DFT results

cubic MnCo7 in Fm-3m, biaxially strained by +1% in the (110) plane by r²SCAN -> density of states within about 0.2 eV of the Fermi level 0.590 states/eV per atom, spin polarisation near the Fermi level -54.21 %, largest spin moment on one atom 3.268 μB
Nb7Mo in P4/mmm, +1.5% biaxial strain in the (110) plane, other dimensions held by HSE06 -> density of states within about 0.2 eV of the Fermi level 1.037 states/eV per atom, mean in-plane stress, positive in tension 5.611 GPa
D03-ordered triiron aluminide, biaxially strained by +2% in the (111) plane by LDA -> density of states within about 0.2 eV of the Fermi level 1.102 states/eV per atom, mean Fermi velocity 1.936 10⁵ m/s, spin polarisation near the Fermi level 0.44 %, largest spin moment on one atom 2.216 μB, magnetocrystalline anisotropy (positive for an easy axis) -0.011 meV/atom, magnetocrystalline anisotropy per volume (positive for an easy axis) -0.166 MJ/m³; vs measured: unstrained Fe3Al (Fe3Al-type ordered, Fm-3m): magnetic anisotropy constant = -0.019 MJ/m³ (80 K, K1, annealed, ordered); unstrained Fe3Al (Fm-3m): ordered moment = 1.5 μB (for Fe)
trigonal TaVSSe3 in P3m1, fixed TaSnSSe3 cell by optB88-vdW -> density of states within about 0.2 eV of the Fermi level 0.736 states/eV per atom, spin polarisation near the Fermi level 43.30 %, largest spin moment on one atom 1.442 μB
orthorhombic VTiTaGe3 in Imm2 by rev-vdW-DF2 -> density of states within about 0.2 eV of the Fermi level 0.833 states/eV per atom
hexagonal Fe3Sn in P63/mmc, FM configuration by SOGGA -> density of states within about 0.2 eV of the Fermi level 0.643 states/eV per atom, spin polarisation near the Fermi level -8.29 %, largest spin moment on one atom 2.200 μB; vs measured: Fe3Sn (P63/mmc): ordered moment = 2.27 μB (single crystal, for Fe, 2 K, SQUID saturation magnetisation per Fe)
trigonal Ir7RhNi2 in P3m1, -1.5% strain applied along the [0001] axis by HSE06 (remark: doubtful: the average over energy may be far from the value at the Fermi level itself, and can even change the other way) -> density of states within about 0.2 eV of the Fermi level 0.872 states/eV per atom
IrAgNi2Al4 in R-3m by rSCAN -> density of states within about 0.2 eV of the Fermi level 0.328 states/eV per atom
trigonal CaZn5As4 in P-3m1 by BLYP -> density of states within about 0.2 eV of the Fermi level 0.168 states/eV per atom
TaRhAu in I4mm by PBEsol -> density of states within about 0.2 eV of the Fermi level 0.592 states/eV per atom, mean Fermi velocity 3.566 10⁵ m/s
hexagonal Co4AgNi in P-6m2 by r2SCAN+rVV10 -> density of states within about 0.2 eV of the Fermi level 0.547 states/eV per atom, spin polarisation near the Fermi level -51.81 %, largest spin moment on one atom 1.880 μB
tetragonal Ta2Pt in I4/mcm by LDA -> density of states within about 0.2 eV of the Fermi level 0.743 states/eV per atom
orthorhombic Mg3Y2Co2 in Cmmm by HSE06 -> density of states within about 0.2 eV of the Fermi level 0.346 states/eV per atom, shear modulus (Hill average) 32.34 GPa, Young's modulus (Hill average) 81.48 GPa, Poisson's ratio (Hill average) 0.260, longitudinal speed of sound in a polycrystal 4.922 km/s, transverse speed of sound in a polycrystal 2.804 km/s
tetragonal Rh4Zn3As in I4/mmm, fixed Rh4Zn3Sb cell by PBEsol -> density of states within about 0.2 eV of the Fermi level 0.289 states/eV per atom
Ta5Mo2 in C2/m by PBEsol -> density of states within about 0.2 eV of the Fermi level 0.880 states/eV per atom, shear modulus (Hill average) 79.50 GPa, Young's modulus (Hill average) 213.4 GPa, Poisson's ratio (Hill average) 0.342, longitudinal speed of sound in a polycrystal 4.642 km/s, transverse speed of sound in a polycrystal 2.273 km/s
monoclinic Ta7W in C2/m, under +6.75% shear between [010] and [001] by optB88-vdW -> density of states within about 0.2 eV of the Fermi level 1.156 states/eV per atom
Heusler UNi2Sn by N12 -> density of states within about 0.2 eV of the Fermi level 1.592 states/eV per atom, mean Fermi velocity 1.483 10⁵ m/s, shear modulus (Hill average) 47.14 GPa, Young's modulus (Hill average) 127.8 GPa, elastic constant C11 241.8 GPa, elastic constant C12 101.2 GPa
tetragonal PtAlIn in P4/nmm by LDA -> density of states within about 0.2 eV of the Fermi level 0.386 states/eV per atom
rock-salt hafnium(III) nitride in Fm-3m, +2.4% strain applied along the [111] axis by TASK -> density of states within about 0.2 eV of the Fermi level 0.283 states/eV per atom, mean Fermi velocity 11.33 10⁵ m/s
monoclinic LaPtAu2 in C2/c, at a pressure of 1.5 GPa by HSE06 -> density of states within about 0.2 eV of the Fermi level 0.305 states/eV per atom
MnP-type iridium monosilicide in Pnma by HSE06 -> density of states within about 0.2 eV of the Fermi level 0.256 states/eV per atom
monoclinic Sc5Pb4 in C2/m by GAM -> density of states within about 0.2 eV of the Fermi level 0.886 states/eV per atom
Co3Ir2Si5 in C2/m by r²SCAN -> density of states within about 0.2 eV of the Fermi level 0.465 states/eV per atom
orthorhombic Ta3Ti2W3 in Immm, uniaxial ε_[001] = +1.6%, ε_⊥ = 0 by BLYP -> density of states within about 0.2 eV of the Fermi level 1.068 states/eV per atom